Nb<sub>3</sub>Ru<sub>6</sub>Co<sub>2</sub>Ni (Pmm2) / PET-OMat-S (machine-learned potential) / volume 14.0 Å3/atom
Ruddlesden-Popper Sr<sub>2</sub>ZrO<sub>4</sub> (I4/mmm), at 4 GPa / DFT-PBE / volume 15.4 Å3/atom
CsAgF3 perovskite (I4/mcm), +2.25% uniaxial strain along [110] / DFT (LDA) / volume 16.4 Å3/atom [experiment: unstrained CsAgF3 (I4/mcm): volume 17.94 Å³/atom (diffraction)]
SnSi3CGe3 (Pm) / PET-OMat-S (machine-learned potential) / volume 20.2 Å3/atom
Au<sub>3</sub>In<sub>5</sub>Sn<sub>3</sub>Sb (Amm2), +0.75% (001) biaxial strain / MACE-MPA-0 (machine-learned potential) / volume 27.3 Å3/atom
CLYC (cesium lithium yttrium chloride) / PET-MAD-S 1.6 (machine-learned potential) / volume 28.9 Å3/atom [experiment: volume 28.82 Å³/atom (diffraction)]
LiAgF<sub>2</sub> (Pmn2<sub>1</sub>) / SevenNet-0+D3(BJ) (machine-learned potential) (remark: doubtful: it relaxed to a cell whose proportions differ from the given one's by over 8%) / volume 13.0 Å3/atom
ZrTi<sub>6</sub>N<sub>7</sub> (R-3m), at 10 GPa / PET-OMAD-S (machine-learned potential) / volume 9.3 Å3/atom
Li2CdGe (Fm-3m) / DFT-r2SCAN / volume 16.4 Å3/atom
GaB<sub>6</sub>As<sub>5</sub>Sb<sub>2</sub> (R3m) / revPBE+D3(BJ) / volume 15.7 Å3/atom
YSc<sub>2</sub>N<sub>3</sub> (I4/mmm) / DFT-PBEsol / volume 12.3 Å3/atom
Ti<sub>4</sub>NbN<sub>5</sub> (C2/m) / GFN1-xTB (tight binding) / volume 8.6 Å3/atom